Simulation summary

We ran HSE06 hybrid DFT on MgNb2O6 [P21/c] and found that its calculated minimum direct energy gap is 4.30 eV, its theoretical density is 4.94 g/cm³ and its signed distance to the hull of all other phases (positive above) is 26 meV per atom. Experiment gives MgNb2O6 (Pbcn) an optical gap of 4.2 eV (single crystal, 15 K, optical absorption edge). Experiment gives MgNb2O6 (magnocolumbite, Pbcn) a density of 4.99 g/cm³.

We ran r2SCAN meta-GGA on NbFeAl [Amm2] and found that its net magnetic moment μ is 0.32 μ_B/atom.

We ran r2SCAN meta-GGA on Hf3Cu4Si2(20-21) [P-62m] and found that its WF is 4.15 eV.

We ran r2SCAN meta-GGA on Ca2Pd2Al [C2/c] and found that its shear modulus of elasticity is 30 GPa and its tensile modulus is 79 GPa.

We ran r2SCAN meta-GGA on Ba3Fe10SnO20(100) [C2/m] and found that its E_ads(H) on an anion is -1.12 eV.

We ran r2SCAN meta-GGA on SmIr3P [I4mm] and found that its compression modulus is 221 GPa.

We ran r2SCAN meta-GGA on ThHf2Co9 [R-3m] and found that its volume per atom is 13.8 Å^3/atom.

When Mg3Al14O24 [Cm] is calculated with r2SCAN+rVV10, the E_form is -3.31 eV atom⁻¹.

We ran r2SCAN meta-GGA on YAlTeO6(11-24) [P-31c] and found that its specific surface energy is 1.41 J/m2.

When NiRuGa2(111) [P4/mmm] is calculated with RPBE (remark: on (111), nearest to Ru), the DFT-RPBE H2S dissociation barrier starting from the gas-phase molecule is 0.00 eV.

We ran r2SCAN meta-GGA on Y4ThN5 [C2/m] and found that its net magnetic moment μ is 0.00 μ_B/atom.

We ran r2SCAN meta-GGA on Mn2FeGe3 [P3] and found that its E_form is -0.01 eV atom⁻¹.

When CoBe3 [Immm] is calculated with r2SCAN meta-GGA, the volume per atom is 8.1 Å^3/atom.

When Mg2CdZn2S5 [Cmc21] is calculated with HSE06 hybrid DFT, the volume per atom is 22.1 Å^3/atom.

We ran r2SCAN meta-GGA on Hf8C2O(111) [C2/m] and found that its specific surface energy is 2.11 J/m2.

When Zr6O [P2221] is calculated with r2SCAN meta-GGA, the net magnetic moment μ is 0.00 μ_B/atom.